DFT results

K₇O₂Br₃ (I4/mmm) by r²SCAN+rVV10 shifted to the HSE06 gap → ordinary refractive index at 589 nm 1.68, RI at 589 nm (along c) 1.69
C5H3ClCuN2O2 (Pbcm) by r²SCAN+rVV10 shifted to the HSE06 gap → n (E ∥ a, λ = 589 nm) 1.83, refractive index at 589 nm for light polarized along b 1.72, RI at 589 nm (along c) 2.06
TlHgI (thallium mercury iodide) (P4/nmm) by r²SCAN+rVV10 shifted to the HSE06 gap → ordinary refractive index at 589 nm 4.01, RI at 589 nm (along c) 3.60
MnPa₂MoO₈ (manganese protactinium molybdenum oxide) (I4̄m2) by r²SCAN+U shifted to the HSE06 gap → ordinary refractive index at 589 nm 2.40, RI at 589 nm (along c) 2.41
C₇H₁₃Cl₃HgN₂ (Cc) by r²SCAN+rVV10 shifted to the HSE06 gap → refractive index n for 589 nm light polarised at 31° to the c axis 1.65, index of refraction at 589 nm along a principal axis tilted 12° from a 1.75, refractive index at 589 nm for light polarized along b 1.79
PdSeICl (P1̄) by r²SCAN+rVV10 shifted to the HSE06 gap → refractive index at 589 nm for light polarized at 34° to b 3.96, index of refraction at 589 nm along a principal axis tilted 41° from a 4.04, refractive index n for 589 nm light polarised at 24° to the c axis 5.14
Rb3ScPu2S6 (C2/m) by r²SCAN+rVV10 shifted to the HSE06 gap → refractive index along c* at a wavelength of 589 nm 2.12, n (E ∥ a, λ = 589 nm) 2.38, refractive index at 589 nm for light polarized along b 2.42
Ag₂PbNpCl₈ (silver lead neptunium chloride) (P1̄) by r²SCAN+rVV10 shifted to the HSE06 gap → refractive index at 589 nm for light polarized at 27° to b 1.93, refractive index n for 589 nm light polarised at 22° to the c axis 2.06, index of refraction at 589 nm along a principal axis tilted 37° from a 2.13
K₃TcH₈ (potassium technetium hydride) (I4̄2m) by r²SCAN shifted to the HSE06 gap → ordinary refractive index at 589 nm 1.82, RI at 589 nm (along c) 1.80
Bi₂OSe₂ (P4/nmm) by r²SCAN+rVV10 shifted to the HSE06 gap → ordinary refractive index at 589 nm 4.44, RI at 589 nm (along c) 3.68
CsLiCd₃O₄ (cesium lithium cadmium oxide) (Cm) by r²SCAN shifted to the HSE06 gap → refractive index n for 589 nm light polarised at 14° to the c axis 2.16, refractive index at 589 nm for light polarized along b 2.19, index of refraction at 589 nm along a principal axis tilted 29° from a 2.23
Ag3UI2Br6 (C2/m) by r²SCAN+U shifted to the HSE06 gap → index of refraction at 589 nm almost perpendicular to the ab-plane 1.87, refractive index at 589 nm for light polarized along b 1.98, index of refraction at 589 nm along a principal axis tilted 6° from a 2.25
YbOCl (R3̄m) by r²SCAN+rVV10 shifted to the HSE06 gap → ordinary refractive index at 589 nm 1.83, RI at 589 nm (along c) 1.82
RhAsO4 (I41md) by r²SCAN shifted to the HSE06 gap → ordinary refractive index at 589 nm 2.60, RI at 589 nm (along c) 2.85
Rb₂HgAuCl₆ (rubidium mercury gold chloride) (C2/m) by r²SCAN+rVV10 shifted to the HSE06 gap → index of refraction at 589 nm almost perpendicular to the ab-plane 1.89, refractive index at 589 nm for light polarized along b 1.92, index of refraction at 589 nm along a principal axis tilted 10° from a 1.97
GeO₂ (Cc) by r²SCAN shifted to the HSE06 gap → refractive index n for 589 nm light polarised at 35° to the c axis 1.59, refractive index at 589 nm for light polarized along b 1.60, index of refraction at 589 nm along a principal axis tilted 36° from a 1.62 [experimental value: GeO2 (P3221): refractive index 1.695 (single crystal, at 589 nm, in the basal plane, polarizing microscope)]